Simulation summary

Compound; Space group; Theory; Result; measured
EuLiPSe4; Ama2; PBEsol; "cell parameter a 9.642 Å; cell length b 9.727 Å; unit-cell edge length c 7.216 Å"; a = 10.559, b = 10.415, c = 6.492 Å (crystal structure refinement, on the paper's own axes)
TiOCl; Pmmn; r2SCANh; "cell parameter a 3.398 Å; cell length b 3.764 Å; unit-cell edge length c 8.290 Å"; a = 3.786, c = 8.045 Å (orthorhombic undistorted, diffraction, on the paper's own axes)
hexagonal close-packed Tm; -; BLYP; "cell parameter a 3.595 Å; unit-cell edge length c 5.562 Å"; a = 3.538, c = 5.551 Å (hcp, 298 K)
CsCl-type CdTm; -; LDA; cell parameter a 3.580 Å; a = 3.66 Å
jeppeite (K2Ti6O13); C2/m; HSEsol; "cell parameter a 15.489 Å; cell length b 3.753 Å; unit-cell edge length c 9.035 Å; β angle 99.81 degrees"; -
AlPd2; Pnma; LAK; "cell parameter a 5.554 Å; cell length b 4.142 Å; unit-cell edge length c 7.902 Å"; -
cubic BAs; -; revTPSS; cell parameter a 4.770 Å; a = 4.778 Å (zinc blende)
Cs2PdSe8; I41/acd; optB86b-vdW; "cell parameter a 14.971 Å; unit-cell edge length c 12.820 Å"; -
KGaSnSe4; I222; PBE; "cell parameter a 6.532 Å; cell length b 8.542 Å; unit-cell edge length c 8.501 Å"; -
C15 Rh2Gd; -; PBE; cell parameter a 7.573 Å; a = 7.525 Å (MgCu2 type)
HgF2; Fm-3m; revPBE; cell parameter a 5.715 Å; a = 5.54 Å (fluorite type)
spherocobaltite (CoCO3); -; r2SCAN; "cell parameter a 4.651 Å; unit-cell edge length c 14.812 Å"; a = 4.658, c = 14.958 Å (calcite type (cobalticalcite), 299 K, X-ray diffraction)
delta-NaAsSe2; -; LAK; "cell parameter a 5.952 Å; cell length b 24.543 Å; unit-cell edge length c 12.059 Å"; a = 5.83, b = 24.27, c = 11.82 Å (diffraction, on the paper's own axes)
PrAs; Fm-3m; revTPSS; cell parameter a 6.043 Å; a = 6.009 Å (NaCl type)
beryllonite (BeNaPO4); -; r2SCAN+D4; "cell parameter a 8.088 Å; cell length b 7.749 Å; unit-cell edge length c 16.262 Å; β angle 119.77 degrees"; -
chalcopyrite SnCdAs2; -; optB88-vdW; "cell parameter a 6.194 Å; unit-cell edge length c 12.151 Å"; a = 6.093 Å
yuanjiangite (SnAu); -; r2SCAN; "cell parameter a 4.351 Å; unit-cell edge length c 5.623 Å"; a = 4.322, c = 5.522 Å (B8_1)
alpha-Al2SrO4; -; PBE; "cell parameter a 5.210 Å; cell length b 8.913 Å; unit-cell edge length c 8.541 Å; β angle 93.55 degrees"; a = 8.447, b = 8.816, c = 5.163 Å (diffraction, on the paper's own axes)
WLi2O4; R-3; PBEsol; "cell parameter a 14.358 Å; unit-cell edge length c 9.570 Å"; a = 14.376, c = 9.616 Å (powder X-ray diffraction)
C15 Co2Hf; -; PBE+D3; cell parameter a 6.808 Å; a = 6.896 Å (C15, 298 K)
tetragonal AuCsCl3 perovskite; -; rVV10; "cell parameter a 7.419 Å; unit-cell edge length c 10.879 Å"; a = 7.49, c = 10.87 Å (tetragonal perovskite superlattice)
SnZr2C MAX phase; -; PBE0; "cell parameter a 3.349 Å; unit-cell edge length c 14.675 Å"; a = 3.358 Å (powder)
orthorhombic W3Al2O12; -; rVV10; "cell parameter a 12.665 Å; cell length b 9.164 Å; unit-cell edge length c 9.238 Å"; -
C15 Fe2Y; -; BLYP; cell parameter a 7.366 Å; a = 7.363 Å (MgCu2 type (C15))